First-principles data

fcc Cu by GGA-PBEsol (remark: doubtful) → bulk modulus 176 GPa; vs observed: bulk modulus = 140 GPa (cold-drawn)
ordered Ba0.5Sr0.5GeO3 (P4/mmm) by MACE-MPA-0 (machine-learned potential) → bulk modulus 158 GPa
TiSi5C6 (P3m1) by GGA-PBE → bulk modulus 201 GPa
Ge5Si7 (Cm) by PET-MAD-S 1.6 (machine-learned potential) → bulk modulus 80 GPa
AuCu4Al5 (C2/m) by PET-OMat-S (machine-learned potential) → bulk modulus 110 GPa
SnZnS2 (Pm) by DFT-LDA → bulk modulus 32 GPa
WB4 (Immm) by PET-OMat-S (machine-learned potential) → bulk modulus 267 GPa; vs observed: WB4 (hexagonal hP10, P63/mmc): bulk modulus = 262.5 GPa (single crystal, 295 K, single-crystal X-ray diffraction under pressure to 54 GPa)
Co2PCl (P3m1) by PET-OMat-S (machine-learned potential) → bulk modulus 81 GPa
chalcopyrite CdSnAs2 by MACE-MPA-0 (machine-learned potential) → bulk modulus 47 GPa
KLaTi2O6 (Fm-3m), in the KLaHf2O6 lattice by MACE-MPA-0 (machine-learned potential) → bulk modulus 88 GPa
CdSc2S4 (I-4) by PET-OMAD-S+D3(BJ) (machine-learned potential) → bulk modulus 27 GPa
rock-salt SnTe (Fm-3m) by GGA-PBE → bulk modulus 42 GPa; vs observed: bulk modulus = 43.5 GPa (cubic, 300 K)
sinoite (Si2N2O) by PET-OMat-S+D3(BJ) (machine-learned potential) → bulk modulus 99 GPa
Fe5CoNi2B8 (Pm) by MACE-MPA-0 (machine-learned potential) → bulk modulus 248 GPa
PtPdSi (P-62m) by SevenNet-l3i5 (machine-learned potential) → bulk modulus 187 GPa
Ga5InAs6 (P3m1) by r²SCAN → bulk modulus 69 GPa
ordered GaAs0.5Sb0.5 (P3m1) by WC → bulk modulus 58 GPa
SiGe9 (Imm2) by PET-OMat-S (machine-learned potential) → bulk modulus 58 GPa
Ti3VSi4 (Pmmm) by PET-OMat-S (machine-learned potential) → bulk modulus 139 GPa
ordered InAs0.5Sb0.5 (P3m1) by SevenNet-l3i5 (machine-learned potential) → bulk modulus 42 GPa
ordered PdPtGe0.5Si1.5 (Pm) by PET-OMat-S (machine-learned potential) → bulk modulus 148 GPa
ordered Hf0.5Ti0.5N (P-6m2) by PET-MAD-S 1.6 (machine-learned potential) → bulk modulus 234 GPa
LiAgNiTe2 (C2/m) by PET-OMat-S (machine-learned potential) → bulk modulus 40 GPa
PbSi5Ge5C (Cm) by GFN1-xTB (tight binding) → bulk modulus 82 GPa
L10 NiFe (P4/mmm) by MEAM (force field) → bulk modulus 180 GPa
cubic Rb2SnBr6 by GGA-PBE → bulk modulus 9 GPa; vs observed: bulk modulus = 13.3 GPa (Brillouin scattering / ultrasonics)
ordered In0.5Ga0.375Al0.125N (Pm) by GFN1-xTB (tight binding) → bulk modulus 87 GPa
L12 TiZn3 (Pm-3m) by r²SCAN → bulk modulus 113 GPa
Rb4HCl3 (Imma) by PET-OMat-S (machine-learned potential) → bulk modulus 13 GPa
W2VN3 (P-6) by PET-OMat-S (machine-learned potential) → bulk modulus 302 GPa
fluorite-type PtGa2 by GGA-PBEsol → bulk modulus 133 GPa
YGa2N3 (P-3m1) by GGA-PBE → bulk modulus 176 GPa